galena (PbS) (space group Fm-3m)
functional: DFT (LDA)
shear modulus (VRH average): 37.58 GPa
Hill Young's modulus EH: 94.59 GPa
elastic modulus C11: 164.4 GPa
elastic modulus C12: 15.74 GPa
elastic modulus C44: 22.90 GPa
Hill-averaged Poisson ratio: 0.259
experiment: shear modulus 31.9 GPa (295 K, Voigt-Reuss-Hill average of measured elastic constants), Young's modulus 84 GPa (cubic, 293 K, polycrystal average from single-crystal data), C11 127 GPa (rock salt, 300 K), C12 29.8 GPa (300 K), C44 25 GPa (single crystal), Poisson's ratio 0.27 (polycrystal)

ZrPtS4 (space group P2/m), biaxially strained by -4.5% in the (100) plane
functional: PBE+D3(BJ)
remark: doubtful: the gap is so narrow that the bands may be inverted
electron effective mass: 0.63 m₀